First-principles data

r2SCAN meta-GGA gives Ba$_{2}$H$_{6}$Tc in Fm-3m, #225 a volume per atom of 14.8 Å³ per atom.

r2SCAN+rVV10 predicts that Cd$_{2}$K$_{2}$S$_{2}$Se in C2/m, #12 has a volume per atom of 28.4 Å³ per atom.

r2SCAN+rVV10 gives C4H16N2O8S2Zn in C2/m a volume per atom of 9.1 Å³ per atom. Experiment gives C4H16N2O8S2Zn (C2/m) a volume of 9.70 Å³/atom (223 K, diffraction).

r2SCAN meta-GGA gives Ir$_{2}$Ti$_{3}$W in Cmmm, #65 a volume per atom of 15.0 Å³ per atom.

r2SCAN meta-GGA gives AlCu$_{3}$Pd$_{12}$ in P4/mmm, #123 a volume per atom of 14.2 Å³ per atom.

r2SCAN+rVV10 predicts that BaCaSb$_{2}$Zn in Cmc2$_{1}$, #36 has a volume per atom of 31.1 Å³ per atom.

r2SCAN+U gives CoCr$_{2}$Fe$_{3}$O$_{24}$P$_{6}$ in R3, #146 a volume per atom of 11.7 Å³ per atom.

r2SCAN meta-GGA gives InF$_{3}$ (indium fluoride) in Pnma, #62 a volume per atom of 15.5 Å³ per atom. In the lab, InF3 (R-3c) shows a volume of 15.19 Å³/atom (diffraction).